First-principles data

formula; space group; system; method; remark; result; measured
TiCl3; R-3c; -; GGA-PBE; -; volume 23.3 Å³ per atom; TiCl3 (R-3): volume = 24.04 Å³/atom (diffraction)
BiFeO₃; Cc; -; r²SCAN; -; "largest local moment 3.63 μ_B; saturation magnetic polarisation J_s 0.00 T; E(lowest non-FM order) − E(FM) -215 meV per magnetic atom"; BiFeO3 (R3c): ordered moment = 3.75 μB (for Fe), saturation magnetisation = 0.0146 T (nanostructure, 300 K, weak ferromagnetism, nanocrystalline film, from hysteresis loop)
K2BaO2; I-42d; -; HSE; -; magnetic moment per atom 0.00 Bohr magnetons per atom; -
Cs₂BaGe₄; P4̄m2; -; r²SCAN+rVV10; -; formation energy -0.28 eV/atom; -
Cu2Ni3O8; C2/m; -; r²SCAN+U; -; volume 10.4 Å³ per atom; -
CuTcF₆; P1̄; -; r²SCAN; -; magnetic moment per atom 0.00 Bohr magnetons per atom; -
Li₈SnO₆; R3̄; -; GGA-PBE; -; "crystal density 3.32 g/cc; energy above the convex hull of competing phases -14 meV/atom; cohesive energy E_c 4.19 eV/atom"; -
Cu₂HfZrSe₄; P3m1; -; r²SCAN; -; "shear modulus 23.8 GPa; Young's modulus (Y) 65.4 GPa"; -
SrThTe₂; P6₃/mmc; -; HSEsol; -; magnetic moment per atom 0.00 Bohr magnetons per atom; -
RbLiS; P4/nmm; -; GGA-PBE; -; calculated E_g^dir 2.80 eV; -
NiInGaS₄; P3m1; -; r²SCAN, by a search for non-collinear orders; -; net magnetisation with non-collinear spins allowed 0.00 μB per formula unit; -
KICl; I4/mmm; -; r²SCAN; -; "crystal density 2.95 g/cc; cohesive energy E_c 2.60 eV/atom"; -
Na₄IrO₅; P1̄; -; r²SCAN; -; formation energy -1.47 eV/atom; -
Pd₃In; Pm3̄m; -; r²SCAN; -; calculated band-gap energy 0.00 eV; -
NaB₂F₇; C2; -; r²SCAN; -; electronic dielectric permittivity ε_el (r2SCAN meta-GGA) 1.60; -
MoMnSi; Cmcm; -; r²SCAN; -; "largest local moment 2.09 μ_B; saturation magnetic polarisation J_s 0.00 T; modulus of the electron spin polarization P(E_F) 0.0 %; E(lowest non-FM order) − E(FM) -5 meV per magnetic atom"; -
V3IrC; Pm-3m; -; r²SCAN; -; magnetic moment per atom 0.29 Bohr magnetons per atom; -
HfVF₈; C2/c; -; r²SCAN+rVV10; the magnetic order is undecided; magnetic moment per atom 0.10 Bohr magnetons per atom; -
NiO; P63/mmc; -; PBE, unrelaxed; -; "mean altermagnetic band splitting calculated with PBE 0.010 eV; maximal altermagnetic spin-splitting energy at the GGA-PBE level 0.12 eV; max. site magmom (PBE) 1.36 μ_B"; -
RbAgCuF₅; C2/c; -; r²SCAN+rVV10; -; magnetic moment per atom 0.00 Bohr magnetons per atom; -
La2ZrS5; C2/c; -; HSE; -; calculated E_g^dir 1.55 eV; -
PdI₂Br₂; P2/c; -; rev-vdW-DF2; -; formation energy -0.16 eV/atom; -
KCdCl3; C2/c; no spin; r²SCAN+U; -; formation energy -1.70 eV/atom; KCdCl3 (Pnma): formation enthalpy = -844.7 kJ/mol (298 K, quoted from Glushko's handbook)
BaPtS; Pnma; -; GGA-PBE; -; "crystal density 7.16 g/cc; energy above the convex hull of competing phases 178 meV/atom; cohesive energy E_c 4.74 eV/atom"; -